Calculated properties

PBEsol run on MoSSe, sheet (remark: doubtful) finished: ionisation energy = 5.31 eV
SevenNet-l3i5 (machine-learned potential) run on NiCuAl₂ (Cmmm, No. 65) finished: K_0 = 132 GPa
PBEsol run on Sc2Pt8GaSb (R3m) finished: mean atomic volume = 17.4 Å³ per atom
PET-MAD-S 1.6 (machine-learned potential) run on BiAs₃Se₂Te₄, sheet, with the lattice vectors of BiSb₃Se₂Te₄ (remark: without LO-TO splitting) finished: highest Γ-point phonon frequency = 202 cm-1
LDA run on Ba₃GeSe₄ (P4/mmm, No. 123), with the lattice vectors of Pb₃GeSe₄ finished: calculated E_g (direct) = 1.097 eV
LDA run on TaMoSe₄ (P6̄m2, No. 187) finished: mean atomic volume = 20.4 Å³ per atom
PBE run on aluminum triiodide, sheet, +1% in-plane biaxial strain finished: CBM depth below vacuum = 3.84 eV
PBEsol+SOC run on ordered WS₀.₅Se₁.₅, sheet (remark: doubtful) finished: CBM depth below vacuum = 3.94 eV
r2SCAN run on InGa₂N₃ (Imm2, No. 44) finished: calculated E_g (direct) = 1.064 eV
PET-MAD-S 1.6 (machine-learned potential) run on diamond-cubic Ge (Fd-3m) finished: Vickers hardness predicted by an empirical model = 5.422 GPa, longitudinal wave speed c_L in a polycrystal = 4.533 km/s, polycrystalline shear wave velocity = 2.617 km/s, Debye temperature derived from elastic moduli = 304.2 K; vs measured: microindentation hardness = 7.644 GPa, longitudinal speed of sound = 5400 m/s (low frequency), transverse speed of sound = 3.2 km/s (cubic), Debye temperature = 374 K (diamond, 300 K)
PBE run on CdZn3Se4 (Cm), at 12 GPa finished: lattice parameter along the a axis = 14.56 angstrom, unit-cell parameter b = 3.889 angstrom, lattice constant c = 6.754 angstrom, ρ = 6.069 g/cm3, mean NN distance = 2.381 angstrom
MACE-MPA-0 (machine-learned potential) run on In₆WO₁₂ (R3̄, No. 148), (0001) plane strained biaxially by +1.5% finished: mean atomic volume = 13.1 Å³ per atom; vs measured: unstrained In6WO12 (R-3): volume = 12.19 Å³/atom (diffraction)
PET-OMat-S (machine-learned potential) run on cadmium metaarsenate (P3̄1m, No. 162) (remark: without LO-TO splitting) finished: highest Γ-point phonon frequency = 704 cm-1
PBEsol run on Al5InTe3Se3, sheet, +4% biaxial strain in its plane finished: hole conductivity effective mass (directional harmonic mean) = 1.965 mₑ, energy difference ΔE with respect to the unstrained lattice = 24.07 meV per atom, mean in-plane 2D stress (positive = tensile) = 2.665 N/m
PET-OMat-S (machine-learned potential) run on Cu₂TaCo₃ (Cm, No. 8) finished: K_0 = 170 GPa
LDA run on ordered ZrSe₀.₇₅S₁.₂₅ (Cm, No. 8) (remark: doubtful: the gap is so narrow that the bands may be inverted) finished: hole conductivity effective mass (directional harmonic mean) = 0.542 mₑ
PBE0@PBE run on SrCdF4 (R-3m) finished: calculated E_g = 7.05 eV
PBE run on CdSnF₆ (R3̄, No. 148) finished: ρ = 4.295 g/cm3, mean NN distance = 2.037 angstrom, lattice parameter along the a axis = 5.580 angstrom, lattice constant c = 14.85 angstrom, mean distance d_avg of the 6 nearest atoms from the Cd site = 2.261 angstrom; vs measured: a = 5.37, c = 14.47 Å (diffraction)
PBEsol run on Nb6AlP (Pm-3) finished: mean atomic volume = 16.3 Å³ per atom
PBE run on PbSnO₂, sheet, uniaxially strained in-plane by +2%, normal to a shortest lattice vector finished: energy difference ΔE with respect to the unstrained lattice = 0.421 meV per atom, σ_2D (uniaxial, tensile positive) = 0.171 N/m
rev-vdW-DF2 run on Ge₂Sc₂Se₅ (P3̄m1, No. 164) finished: formation energy from the elements = -1.04 eV per atom
rev-vdW-DF2 run on NbWS₂Te₂ (P6̄m2, No. 187) finished: mean atomic volume = 21.7 Å³ per atom
PBE run on KLaRu2O6 (P4/mmm) finished: mean atomic volume = 12.4 Å³ per atom
MACE-MPA-0 (machine-learned potential) run on ordered MgTe₀.₂₅Se₀.₇₅ (P4̄3m, No. 215) finished: Hill shear modulus = 17.37 GPa, polycrystalline Young's modulus (Hill) = 46.25 GPa, elastic constant C11 = 59.83 GPa, elastic constant C12 = 38.67 GPa, elastic constant C44 = 24.21 GPa, polycrystalline Poisson's ratio ν (Hill average) = 0.331